Computed values

Calculations on cubic Cu1 Sb1 Se1 in No. 198 with r²SCAN yield a ratio of absorption cross-section to particle volume for a small sphere suspended in water at wavelengths of 400 to 700 nm of 15 μm²/μm³ and a ratio of absorption cross-section to particle volume for a small sphere suspended in water at wavelengths of 700 to 1350 nm of 4.9 μm²/μm³.

With r2SCAN+rVV10 shifted to the HSE06 gap, we obtain for GaTeI in Pmn21 an a-axis refractive index at 589 nm of 2.90, a real part of the refractive index for E ∥ b at 589 nm of 2.76 and a n (E ∥ c, λ = 589 nm) of 2.88.

Experiment gives Ta (Im-3m) a plasma energy of 7.2 eV (295 K, Drude fit). With r²SCAN, we obtain for tetragonal elemental tantalum (Ta) in No. 113 a plasma frequency of 1.77 eV, an RMS Fermi velocity of 1.71 ×10⁵ m/s, a ρ·λ of 31.1 ×10⁻¹⁶ Ω m², a min. plasma freq. of 1.69 eV, a plasma frequency along the direction where it is highest of 1.93 eV and a resistivity–mean free path product along the best axis of 28.6 ×10⁻¹⁶ Ω m².

With r2SCAN shifted to the HSE06 gap, we obtain for rhombohedral Ag1 O3 Ru1 in No. 148 a calculated onset–gap separation (E_onset − E_gap) of 0.01 eV, an E_onset (direct absorption, α = 10/μm) of 1.64 eV, a direct absorption coefficient at 589 nm of 17 per μm and a limiting efficiency of a 0.5-micrometre-thick solar cell based on the direct absorption spectrum of 30.0 %.

Calculations on orthorhombic S2 Se1 Sr3 in No. 71 with r2SCAN+rVV10 yield a modulus of elasticity in shear of 34.2 GPa, a Young modulus of 83.9 GPa, a Poisson's ratio (μ) of 0.23, a crystallographic density Dx of 3.97 g/cm³, a bulk modulus of elasticity of 51.5 GPa and a universal anisotropy of 0.60.

Calculations on monoclinic Au2 Br6 V1 in No. 15 with r2SCAN+U+rVV10 yield an absolute value of the spin moment μS at the V site (SOC included) of 1.38 Bohr magnetons and a net spin magnetisation including spin-orbit coupling of 1.16 μB per formula unit.

With r2SCAN shifted to the HSE06 gap, we obtain for trigonal Mn1 Se2 Zn1 in No. 156 a calculated onset–gap separation (E_onset − E_gap) of 0.12 eV, an E_onset (direct absorption, α = 10/μm) of 3.43 eV, a direct absorption coefficient at 589 nm of 0.00 per μm and a limiting efficiency of a 0.5-micrometre-thick solar cell based on the direct absorption spectrum of 8.7 %.

Calculations on monoclinic Mo1 Np1 O6 Sr2 in No. 14 with r2SCAN+U yield a dNN(Mo–O) of 2.12 Å, a dNN(Np–O) of 2.14 Å and a dNN(Sr–O) of 2.51 Å.

Calculations on α-Ta3Ge with r²SCAN yield an elastic stiffness C11 of 294 GPa, an elastic stiffness C12 of 192 GPa, an elastic stiffness C13 of 141 GPa, an elastic stiffness C33 of 368 GPa, an elastic stiffness C44 of 66.4 GPa and an elastic stiffness C66 of 114 GPa.

Calculations on monoclinic F1 H1 K1 O3 P1 in No. 4 with r²SCAN yield a CBM effective mass of 0.56 m_0.

Calculations on monoclinic O8 Pd3 Sr2 in No. 12 with r²SCAN yield an effective electron mass in the b direction of 1.2 m_0, a me* at 12° from a of 2.9 m_0 and a conduction-band effective mass at 12° from the normal to the (001) plane of 6.7 m_0.

With r²SCAN, we obtain for tetragonal Au3 Ca2 Mg1 Zn4 in No. 115 a Ca 3d contribution to N(EF) in states per eV per Ca atom of 0.62, an Au 5d contribution to N(EF) in states per eV per Au atom of 0.060 and a Zn 3d contribution to N(EF) in states per eV per Zn atom of 0.005.

Calculations on monoclinic Ba3 Mg2 P4 in No. 12 with r2SCAN+rVV10 yield a formation enthalpy of -1.18 eV per atom.

With r2SCAN+rVV10, we obtain for orthorhombic barium titanium selenide (BaTiSe3) in No. 20 a mean Bader basin volume V_Bader of Ba of 27.4 Å3, a mean Bader basin volume V_Bader of Ti of 9.6 Å3 and a mean Bader basin volume V_Bader of Se of 30.7 Å3.

With r²SCAN, we obtain for hexagonal Co1 Fe1 Y1 in No. 187 (remark: metallic, and in good metals electrons carry most of the heat) a Pugh's ductility index (B/G) of 2.13, a longitudinal wave speed cL of 5.26 km/s, a transverse speed of sound of 2.83 km/s, a Debye-averaged speed of sound of 3.16 km/s, a characteristic Debye temperature Θ of 361 K and a κ_min of 0.89 W/(m·K).

Experimentally, AlPO4 (phase not stated) has an optical gap of 8.1 eV. Calculations on alpha-quartz-type aluminum orthophosphate with HSE06 yield a calculated minimum vertical gap between the valence and conduction bands of 7.80 eV and a calculated band gap in the presence of spin-orbit coupling of 7.71 eV.